DFT results

| Crystal | Space group | System | Method | Remark | Result | expt. |
|---|---|---|---|---|---|---|
| tetragonal Sc-Zr-Ni compound Sc₄ZrNi₅ | P4/mmm, tetragonal | (101) slab, thickness t = 6.1 Å | HSE06 hybrid DFT | - | workfunction 3.8 eV | - |
| orthorhombic ordered In₀.₂₅Al₀.₇₅As | Pmm2, orthorhombic | Pb incorporated on the In sublattice, 1 in every 4 substituted | HSE06 hybrid DFT | - | calculated largest energy gap near the Fermi level 0.974 eV; calculated energy of the lowest unoccupied state relative to the highest occupied state 0.000 eV | - |
| Hf₂S₂Se₄Zr | - | neutral Hf vacancy in a sheet, simulation box of 27 atoms | HSE06 hybrid DFT | doubtful: the cell, or its vacuum, may be too small for this result | ionization potential (IP) 6.6 eV | - |
| rhombohedral Ag₃SSe₃Ta | R3m, rhombohedral | - | DFT (PBEsol) | - | hole conductivity effective mass (directional harmonic mean) 0.621 m_e; modulus of rigidity (Hill average) 12.65 GPa; Young's modulus (Voigt–Reuss–Hill average) 32.74 GPa; c11 41.06 GPa; c12 15.55 GPa; c13 21.34 GPa | - |
| rhombohedral Cd₅ZnTe₆ (cadmium zinc telluride) | R3, rhombohedral | Cl incorporated on the Te sublattice (site 3 of 4), 1 in every 12 substituted | DFT (PBEsol) | doubtful | calculated largest energy gap near the Fermi level 0.580 eV | - |
| CsSrF3 | Pm-3m | K substituting for Sr, 1 in 8 | SCAN+rVV10 | - | net μ_spin per cell 0.998 μ_B; largest on-site spin moment 0.146 μ_B | - |
| tetragonal ZrTaC₂ (zirconium tantalum carbide) | P4/nmm, tetragonal | - | HLE17 | - | calculated band-gap energy 0.0 eV | - |
| tetragonal CoNi₂Si₃ (cobalt nickel silicide) | P4/mmm, tetragonal | - | DFT (PBEsol) | - | density of states N(E) averaged over approximately EF ± 0.4 eV 0.467 states/eV per atom | - |
| monoclinic Cu-In compound CuIn₃ | P2₁/m, monoclinic | - | DFT-LDA | doubtful: it includes the strain energy of another functional's geometry | E_f 0.0 eV atom⁻¹ | - |
| beta-gallium(II) telluride | - | Ge incorporated on the Te sublattice, 1 in every 16 substituted | HSE06+D3(BJ) | - | calculated largest energy gap near the Fermi level 0.934 eV; calculated energy of the lowest unoccupied state relative to the highest occupied state 0.934 eV | GaTe (P63/mmc): smallest direct gap 1.45 eV (film, optical transmission) |
| tetragonal LaScRhSi₂ (lanthanum scandium rhodium silicide) | I4̄m2, tetragonal | (100) slab, thickness t = 8.3 Å | r2SCAN meta-GGA | - | density of states N(E) averaged over approximately EF ± 0.2 eV 0.681 states/eV per atom | - |
| luzonite (AsCu₃S₄) | - | Sn incorporated on the As sublattice, 1 in every 4 substituted | DFT (PBEsol) | - | density of states N(E) averaged over approximately EF ± 0.4 eV 0.335 states/eV per atom | - |